1. triclinic Au$_{2}$N$_{4}$TeSe (P$\bar{1}$), 67% unlike-species pairs, P$\bar{1}$ ordering: PET-OMat-S+D3(BJ) (machine-learned potential) (remark: doubtful: it relaxed to a cell whose proportions differ from the given one's by over 8%) volume 25 Å³/atom
2. orthorhombic BaTiSb$_{2}$ (Cmcm): OFR2 formation energy -0.7 eV/atom
3. monoclinic VHfS$_{2}$Se$_{2}$ (C2/m): r²SCAN+rVV10 net magnetic moment 0.2 μB/atom
4. monoclinic C$_{16}$H$_{6}$S$_{6}$ (C2/c): rVV10 (remark: without LO-TO splitting) highest zone-center phonon frequency 3158 cm-1
5. rock-salt zinc sulphide: PET-OMAD-S (machine-learned potential) volume 16 Å³/atom; vs lab value: ZnS (P63mc): volume 19.81 Å³/atom (diffraction)
6. triclinic C$_{7}$H$_{5}$Br$_{2}$NO$_{2}$ (P$\bar{1}$), uniaxial strain ε = -1.5% along [001]: r²SCAN+SOC theoretical band gap 2.9 eV
7. tetragonal RbNa$_{2}$TcO$_{4}$ (I$\bar{4}$): PET-OMat-S (machine-learned potential) lowest optical phonon at the zone centre (negative if imaginary) 95.36 cm⁻¹
8. monoclinic Ti$_{2}$HfMoC$_{4}$ (C2/m), +1.5% biaxial (001) strain at constant perpendicular cell length: r2SCAN mean distance to the nearest neighbour 2.187 Å, shortest distance from Mo to its first shell of neighbours 2.201 Å, longest distance from Mo to its first shell of neighbours 2.236 Å
9. trigonal Pb$_{2}$H$_{3}$Cl (P$\bar{3}$m1): HSE06 (remark: doubtful: it includes the strain energy of another functional's geometry) formation energy 0.1 eV/atom
10. Al4PAsBiSb (Pm): LDA (remark: doubtful: it includes the strain energy of another functional's geometry) formation energy -0.2 eV/atom
11. Sn4Zn2Se5Te (P3m1), on the lattice of Hg4Zn2Se5Te: r2SCAN mean distance to the nearest neighbour 2.625 Å, mean distance from the Sn site to its 4 nearest neighbours 2.764 Å
12. hexagonal TaWMo$_{2}$Co$_{12}$ (P$\bar{6}$m2), ε$_{biax}$ = -1% in the (0001) plane: r2SCAN density of states within about 0.4 eV of the Fermi level 0.642 states/eV per atom, spin polarisation near the Fermi level -7.65 %, largest spin moment on one atom 0.742 μB, energy relative to the unstrained cell 4.533 meV/atom, mean in-plane stress, positive in tension -6.127 GPa